Calculated properties

## γ-Sn3N4
r2SCANh results
polycrystalline shear modulus G: 112 GPa
Young's modulus (isotropic average): 284 GPa
isotropic transverse contraction ratio: 0.262
c11: 298 GPa
c12: 148 GPa
c13: 148 GPa
experiment: shear modulus = 64 GPa (γ, spinel, nanoindentation)

## half-Heusler GdPdBi
rev-vdW-DF2 results
polycrystalline shear modulus G: 36.5 GPa
Young's modulus (isotropic average): 95.1 GPa
isotropic transverse contraction ratio: 0.303
c11: 129 GPa
c12: 55.7 GPa
c13: 55.7 GPa
experiment: Young's modulus = 102 GPa (half-Heusler, polycrystal, spark plasma sintered, PEM)

## antifluorite Mg2Sn
LDA results
polycrystalline shear modulus G: 32.0 GPa
Young's modulus (isotropic average): 78.2 GPa
isotropic transverse contraction ratio: 0.223
c11: 82.8 GPa
c12: 29.1 GPa
c13: 29.1 GPa
experiment: shear modulus = 34.2 GPa (single crystal, isotropic average of measured single-crystal elastic constants), C11 = 82.4 GPa (sound velocities), C12 = 20.8 GPa (sound velocities)

## Nb2SnC MAX phase
optB86b-vdW results
polycrystalline shear modulus G: 84.5 GPa
Young's modulus (isotropic average): 217 GPa
isotropic transverse contraction ratio: 0.286
c11: 263 GPa
c12: 102 GPa
c13: 133 GPa
experiment: Young's modulus = 216 GPa

## zircon-type BiVO4
r2SCAN results
polycrystalline shear modulus G: 38.6 GPa
Young's modulus (isotropic average): 105 GPa
isotropic transverse contraction ratio: 0.359
c11: 205 GPa
c12: 45.6 GPa
c13: 90.6 GPa

## SmScO3 [Pnma]
BLYP results
polycrystalline shear modulus G: 78.6 GPa
Young's modulus (isotropic average): 201 GPa
isotropic transverse contraction ratio: 0.280
c11: 281 GPa
c12: 106 GPa
c13: 108 GPa

## half-Heusler ZrNiSn [F-43m]
RPBE results
polycrystalline shear modulus G: 69.6 GPa
Young's modulus (isotropic average): 174 GPa
isotropic transverse contraction ratio: 0.246
c11: 219 GPa
c12: 61.8 GPa
c13: 61.8 GPa
experiment: shear modulus = 85 GPa (half-Heusler, isotropic polycrystal, printed as c44, RUS), Young's modulus = 187.7 GPa (half-Heusler, polycrystal, RUS), Poisson's ratio = 0.262 (half-Heusler, polycrystal, PECS sintered)

## alpha-CuInSe2
revPBE results
polycrystalline shear modulus G: 21.1 GPa
Young's modulus (isotropic average): 55.2 GPa
isotropic transverse contraction ratio: 0.308
c11: 64.7 GPa
c12: 39.4 GPa
c13: 39.5 GPa
experiment: shear modulus = 21.81 GPa (polycrystal, 295 K, from pulse-echo speeds of sound), Young's modulus = 68.8 GPa (chalcopyrite, ultrasound), Poisson's ratio = 0.35 (polycrystal, 295 K, from pulse-echo speeds of sound)

## Ni2SiO4 spinel
PBE results
polycrystalline shear modulus G: 87.2 GPa
Young's modulus (isotropic average): 228 GPa
isotropic transverse contraction ratio: 0.308
c11: 320 GPa
c12: 137 GPa
c13: 137 GPa
experiment: shear modulus = 106 GPa (spinel, single crystal, 298 K), C11 = 366 GPa (single crystal, 293 K, Brillouin spectroscopy), C12 = 155 GPa (spinel, single crystal, 298 K); Ni2SiO4 (olivine, Pnma): Poisson's ratio = 0.29 (single crystal, 298 K, Hill average of single-crystal constants, Brillouin scattering)

## monoclinic Cr1 Na1 O6 Si2 [C2/c, monoclinic]
rev-vdW-DF2 results
polycrystalline shear modulus G: 72.3 GPa
Young's modulus (isotropic average): 181 GPa
isotropic transverse contraction ratio: 0.251
c11: 222 GPa
c12: 88.5 GPa
c13: 57.3 GPa

## pyrochlore La2Zr2O7
HSEsol results
polycrystalline shear modulus G: 95.5 GPa
Young's modulus (isotropic average): 244 GPa
isotropic transverse contraction ratio: 0.276
c11: 299 GPa
c12: 122 GPa
c13: 122 GPa
experiment: shear modulus = 94.2 GPa (pyrochlore, ceramic, 298 K, fully dense value, ultrasonic pulse-echo), Young's modulus = 239 GPa (powder), Poisson's ratio = 0.268 (pyrochlore, 298 K, ultrasonic pulse-echo)

## C16 Zr2Ni [I4/mcm]
MS2 results
polycrystalline shear modulus G: 23.5 GPa
Young's modulus (isotropic average): 66.4 GPa
isotropic transverse contraction ratio: 0.412
c11: 174 GPa
c12: 136 GPa
c13: 88.5 GPa
experiment: C11 = 159 GPa (CuAl2 (C16) type), C12 = 134 GPa (CuAl2 (C16) type), C13 = 85.7 GPa (single crystal, 293 K); Zr2Ni (I4/mcm): Young's modulus = 76.82 GPa (polycrystal, film, nanoindentation)

## LiCrGe2O6 pyroxene
revPBE+D3 results
polycrystalline shear modulus G: 57.5 GPa
Young's modulus (isotropic average): 146 GPa
isotropic transverse contraction ratio: 0.269
c11: 192 GPa
c12: 80.6 GPa
c13: 68.8 GPa

## CsCl-type YMg
BEEF-vdW results
polycrystalline shear modulus G: 22.4 GPa
Young's modulus (isotropic average): 57.2 GPa
isotropic transverse contraction ratio: 0.279
c11: 55.8 GPa
c12: 36.9 GPa
c13: 36.9 GPa
experiment: shear modulus = 26.8 GPa (Voigt average from measured stiffnesses), C11 = 53.3 GPa, C12 = 36.4 GPa

## diamond cubic Si
PBE+D3 results
polycrystalline shear modulus G: 63.3 GPa
Young's modulus (isotropic average): 154 GPa
isotropic transverse contraction ratio: 0.219
c11: 156 GPa
c12: 59.8 GPa
c13: 59.8 GPa
experiment: shear modulus = 66.7 GPa (298 K, Voigt-Reuss-Hill average), Young's modulus = 165 GPa (bulk), Poisson's ratio = 0.223, C11 = 167.4 GPa (single crystal, 298 K), C12 = 65 GPa (cubic, single crystal), C13 = 67.4 GPa (single crystal, sample axes, axes 1 and 2 not cube axes, laser ultrasonics group velocity)

## PbBrF [P4/nmm]
LAK results
polycrystalline shear modulus G: 17.0 GPa
Young's modulus (isotropic average): 44.9 GPa
isotropic transverse contraction ratio: 0.324
c11: 77.7 GPa
c12: 39.2 GPa
c13: 35.2 GPa

## chalcopyrite CuGaTe2 [I-42d]
r2SCAN results
polycrystalline shear modulus G: 28.1 GPa
isotropic transverse contraction ratio: 0.282
c11: 79.5 GPa
c12: 42.7 GPa
c13: 43.0 GPa
c33: 79.4 GPa

## rutile ZnF2 [P4_2/mnm, tetragonal]
RPBE results
polycrystalline shear modulus G: 30.8 GPa
Young's modulus (isotropic average): 81.6 GPa
isotropic transverse contraction ratio: 0.326
c11: 91.0 GPa
c12: 58.0 GPa
c13: 69.2 GPa
experiment: shear modulus = 39.4 GPa, Poisson's ratio = 0.334 (rutile, 296 K, Hill average from single-crystal elastic constants, ultrasonic pulse), C11 = 125.5 GPa, C12 = 91.8 GPa, C13 = 83 GPa

## hP12-WB2 [P63/mmc]
HSEsol results
polycrystalline shear modulus G: 259 GPa
Young's modulus (isotropic average): 626 GPa
isotropic transverse contraction ratio: 0.209
c11: 662 GPa
c12: 157 GPa
c13: 202 GPa

## tetragonal B2 C1 Ni2 Y1 [I4/mmm, tetragonal]
HSE06+D3 results
polycrystalline shear modulus G: 81.1 GPa
Young's modulus (isotropic average): 215 GPa
isotropic transverse contraction ratio: 0.328
c11: 318 GPa
c12: 150 GPa
c13: 168 GPa
experiment: C11 = 294 GPa (300 K, ultrasound), C12 = 143.9 GPa (77 K, ultrasonic phase method), C13 = 125 GPa (single crystal, 300 K, resonant ultrasound spectroscopy)

## orthorhombic CsPbBr3
r2SCAN0 results
polycrystalline shear modulus G: 7.19 GPa
Young's modulus (isotropic average): 19.2 GPa
isotropic transverse contraction ratio: 0.334
c11: 29.9 GPa
c12: 12.1 GPa
c13: 17.9 GPa
experiment: Young's modulus = 15.8 GPa

## rock-salt ZrC [Fm-3m, cubic]
r2SCAN+D4 results
polycrystalline shear modulus G: 174 GPa
Young's modulus (isotropic average): 417 GPa
isotropic transverse contraction ratio: 0.201
c11: 480 GPa
c12: 109 GPa
c13: 109 GPa
experiment: shear modulus = 170 GPa (cubic, polycrystal, 293 K), Young's modulus = 400 GPa (298 K), Poisson's ratio = 0.2 (face-centred cubic), C11 = 472 GPa (cubic, single crystal, 298 K), C12 = 98.7 GPa (single crystal, 298 K, carbon-deficient, ZrC0.89 to ZrC0.94)

## α-Ti3AlC2
optB88-vdW results
polycrystalline shear modulus G: 126 GPa
Young's modulus (isotropic average): 299 GPa
isotropic transverse contraction ratio: 0.185
c11: 352 GPa
c12: 76.0 GPa
c13: 70.2 GPa
experiment: shear modulus = 124 GPa, Young's modulus = 297 GPa, Poisson's ratio = 0.2 (295 K, pulse-echo ultrasound)

## α-SnSe
LDA results
polycrystalline shear modulus G: 24.4 GPa
Young's modulus (isotropic average): 61.0 GPa
isotropic transverse contraction ratio: 0.253
c11: 81.4 GPa
c12: 17.7 GPa
c13: 21.9 GPa
experiment: shear modulus = 9.7 GPa (ultrasonic pulse echo), Young's modulus = 39 GPa (α), Poisson's ratio = 0.22 (α)

## CaPtO3 [Cmcm]
BLYP results
polycrystalline shear modulus G: 63.0 GPa
Young's modulus (isotropic average): 163 GPa
isotropic transverse contraction ratio: 0.297
c11: 303 GPa
c12: 74.3 GPa
c13: 47.2 GPa

## δ-NbN
r2SCAN+D4 results
polycrystalline shear modulus G: 135 GPa
Young's modulus (isotropic average): 356 GPa
isotropic transverse contraction ratio: 0.320
c11: 719 GPa
c12: 135 GPa
c13: 135 GPa
experiment: shear modulus = 165 GPa (Voigt average of elastic constants measured by neutron scattering), Young's modulus = 400 GPa (sound velocity), Poisson's ratio = 0.26 (sound velocity), C11 = 608 GPa (295 K, neutron scattering), C12 = 134 GPa (295 K, neutron scattering)

## monoclinic O4 W1 Zn1 [P2/c, monoclinic]
RPBE results
remark: it relaxed far from the starting structure
polycrystalline shear modulus G: 17.0 GPa
Young's modulus (isotropic average): 42.0 GPa
isotropic transverse contraction ratio: 0.239
c11: 134 GPa
c12: 1.9 GPa
c13: 56.3 GPa

## brucite (Mg(OH)2)
HSE06+D3 results
polycrystalline shear modulus G: 46.3 GPa
Young's modulus (isotropic average): 111 GPa
isotropic transverse contraction ratio: 0.197
c11: 179 GPa
c12: 50.8 GPa
c13: 15.4 GPa
experiment: shear modulus = 33.4 GPa (Brillouin elastic constants), C11 = 156.7 GPa (brucite, trigonal, single crystal, 300 K, Brillouin scattering), C12 = 44.4 GPa (brucite (CdI2-type, trigonal), single crystal, 300 K, Brillouin spectroscopy), C13 = 12 GPa (brucite, trigonal, single crystal, 300 K, Brillouin scattering)

## scheelite HfGeO4
B3LYP results
polycrystalline shear modulus G: 101 GPa
Young's modulus (isotropic average): 264 GPa
isotropic transverse contraction ratio: 0.303
c11: 424 GPa
c12: 173 GPa
c13: 135 GPa

## trigonal Ge3 O11 Pb5 [P3, trigonal]
r2SCANh results
polycrystalline shear modulus G: 23.3 GPa
Young's modulus (isotropic average): 57.9 GPa
isotropic transverse contraction ratio: 0.242
c11: 69.3 GPa
c12: 25.5 GPa
c13: 15.5 GPa
experiment: shear modulus = 23.82 GPa (trigonal, single crystal, 298 K, Hill average of single-crystal constants, adiabatic, ultrasonic pulse), Poisson's ratio = 0.249 (trigonal, single crystal, 298 K, Hill average of single-crystal constants, adiabatic, ultrasonic pulse), C11 = 68 GPa (298 K, ultrasonic), C12 = 25.2 GPa (298 K, ultrasonic pulse superposition), C13 = 17.9 GPa (298 K, ultrasonic pulse superposition)

## rock-salt AgCl
BLYP results
polycrystalline shear modulus G: 6.02 GPa
Young's modulus (isotropic average): 17.1 GPa
isotropic transverse contraction ratio: 0.418
c11: 39.8 GPa
c12: 32.5 GPa
c13: 32.5 GPa
experiment: shear modulus = 7.1 GPa, Young's modulus = 19.99 GPa (single crystal), Poisson's ratio = 0.413 (rock salt, 300 K, Hill average of single-crystal constants, ultrasonic pulse), C11 = 60.1 GPa (NaCl type, single crystal, 298 K), C12 = 36.11 GPa (NaCl type, single crystal, 300 K, adiabatic)

## bcc Na
vdW-DF2 results
polycrystalline shear modulus G: 2.65 GPa
Young's modulus (isotropic average): 7.16 GPa
isotropic transverse contraction ratio: 0.354
c11: 9.0 GPa
c12: 7.8 GPa
c13: 7.8 GPa
experiment: shear modulus = 2.53 GPa (bcc, 298 K), Young's modulus = 6.8 GPa (bcc), Poisson's ratio = 0.342 (bcc), C11 = 7 GPa (single crystal, 300 K), C12 = 6.1 GPa (single crystal, 300 K)